Computed values

TiLa2BaO6 (R32, No. 155) (at p = 2 GPa) was studied in r2SCAN0, where its theoretical lowest direct bandgap equals 4.574 eV.
Sn2ZrSiO8 (C2/m, No. 12) was studied in HSE06@PBE, where its theoretical lowest direct bandgap equals 3.922 eV.
Within DFT (PBE), ordered ScGa0.5Al0.5O3 (P-6m2, No. 187) (at p = 16 GPa) is found to have a theoretical lowest direct bandgap of 4.101 eV.
Within DFT (PBE), a sheet of GeSe is found to have a theoretical lowest direct bandgap of 1.226 eV.
Within HSE06 hybrid DFT, TiBr4 (C2/c, No. 15) ((001) plane strained biaxially by +2.4%) is found to have a theoretical lowest direct bandgap of 2.922 eV.
CaPbAl4S8 (P422) was studied in HSE06@PBE, where its theoretical lowest direct bandgap equals 4.301 eV.
HfZr2SiO8 (C2/m) was studied in GW (G0W0@PBE), where its theoretical lowest direct bandgap equals 4.117 eV.
MgCdS2 (P3m1) (-1% uniaxial strain along [1-100]) was studied in HSE06@PBE, where its theoretical lowest direct bandgap equals 2.807 eV.
PtRbCsCl6 (F-43m, No. 216) (at p = 6 GPa) was studied in revPBE, where its theoretical lowest direct bandgap equals 1.536 eV.
Sn2ZrS5Se (P3m1) (on the lattice of Sn2PtS5Se) was studied in DFT-LDA, where its theoretical lowest direct bandgap equals 0.931 eV.
Within HSE06 hybrid DFT, AgLi2Cl3 (Immm, No. 71) is found to have a theoretical lowest direct bandgap of 5.306 eV.
Within r2SCAN meta-GGA, wurtzite GaP (P63mc) is found to have a theoretical lowest direct bandgap of 1.755 eV. As measured, GaP (P63mc) has a band gap of 2.19 eV (nanostructure, film, 10 K, photoluminescence excitation).
ordered Cd0.5Hg0.5Te (P3m1, No. 156) was studied in HSE06 hybrid DFT, where its theoretical lowest direct bandgap equals 0.376 eV.
Tl3AsSe3 (R3m, No. 160) ((10-10) plane strained biaxially by +2%) was studied in GW (G0W0@PBE), where its theoretical lowest direct bandgap equals 1.515 eV. In experiments on unstrained Tl3AsSe3 (R3m), the band gap is 1.3 eV.
ordered Mg0.5Hg0.5Se (R3m, No. 160) (at p = 4.5 GPa) was studied in PBE0@PBE, where its theoretical lowest direct bandgap equals 1.887 eV.
Within GW (G0W0@PBE), ScAlN2 (P3m1) is found to have a theoretical lowest direct bandgap of 4.547 eV.
WTl6O6 (R-3, No. 148) was studied in DFT (PBE), where its theoretical lowest direct bandgap equals 1.801 eV.
Within HSE06@PBE, AgCs4F5 (C2/m, No. 12) is found to have a theoretical lowest direct bandgap of 5.227 eV.
ZnIn2Se2Te2 (C2) was studied in HSE06@PBE, where its theoretical lowest direct bandgap equals 1.303 eV.
ordered Cd0.5Zn0.5S (P3m1, No. 156) was studied in HSE06@PBE, where its theoretical lowest direct bandgap equals 2.333 eV.
Within HSE06+D3(BJ)-ATM, Ti2ZrBa3O9 (Amm2, No. 38) is found to have a theoretical lowest direct bandgap of 3.769 eV.
brookite TiO2 (Pbca) (-1% uniaxial strain along [001]) was studied in HSE06 hybrid DFT, where its theoretical lowest direct bandgap equals 3.776 eV. In the lab, unstrained TiO2 (brookite, Pbca) shows a band gap of 3.2 eV (approximate).
Within GLLB-SC, BAlP2 (P-4m2) is found to have a theoretical lowest direct bandgap of 1.435 eV.
Within revPBE+D3(BJ), Lu2ZnO4 (I4/mmm, No. 139) is found to have a theoretical lowest direct bandgap of 2.971 eV.